## tetragonal dimolybdenum nitride
vdW-DF3-opt2 results
computed E_gap: 0.00 eV
expt.: Mo2N (phase not stated): band gap = 0 eV (a metal, no gap)

## FeSi2 (Cmce)
M08-SO results
computed E_gap: 3.78 eV
expt.: band gap = 0.81 eV (beta (orthorhombic), single crystal, 4 K, optical transmission)

## NbTi2SSe5 (P3m1)
rev-vdW-DF2 results
computed E_gap: 0.00 eV

## anti-K2NiF4-type Ca4As2O, (100) biaxial strain, ε = +1.5%
vdW-DF-cx results
computed E_gap: 1.26 eV

## trigonal HfSn3S3Se5 (P3m1), (0001) biaxial strain, ε = +1%
r2SCANh results
computed E_gap: 1.56 eV

## Mg2Be2ZnTe5 (R3m), at 0.5 GPa
r²SCAN results
computed E_gap: 0.00 eV

## tetragonal ZnHg2MgTe4 (P-4m2), +1% uniaxial strain parallel to [001]
r2SCAN+rVV10+SOC results
computed E_gap: 0.45 eV

## trigonal Cu5Pt4Co3 (P3m1), -1.5% uniaxial strain parallel to [11-20]
HSE06 results
computed E_gap: 0.00 eV

## tetragonal Pb2GeSiP4 (I-4)
HSE06 results
computed E_gap: 0.40 eV

## orthorhombic SnZrO4 (Pmm2)
HSE06 results
computed E_gap: 3.92 eV

## Cs2SnIClBr2 (Pm)
PBEsol results
computed E_gap: 0.28 eV

## monoclinic In3Cu2Sb2 (C2/m)
HSE12 results
computed E_gap: 0.00 eV

## orthorhombic Cd2Ni3Pd3 (Pmmm)
PBEsol+DMFT results
computed E_gap: 0.00 eV

## rhombohedral Cu2Rh6Ca3Ba (R3m), -2.4% uniaxial strain parallel to [0001]
r²SCAN results
computed E_gap: 0.00 eV

## orthorhombic strontium tin oxide (Imma), (100) biaxial strain, ε = +2%
r²SCAN results
computed E_gap: 2.14 eV
expt.: unstrained SrSnO3 (perovskite, Pnma): optical gap = 4.06 eV

## monoclinic Pd2Pt3Fe4 (C2/m)
r²SCAN results
computed E_gap: 0.00 eV